compound  space group  method  volume [Å³/atom]  experiment
ZrCl₄  P2/c, No. 13  SevenNet-l3i5+D3(BJ) (machine-learned potential)  27.7  volume 27.82 Å³/atom (diffraction)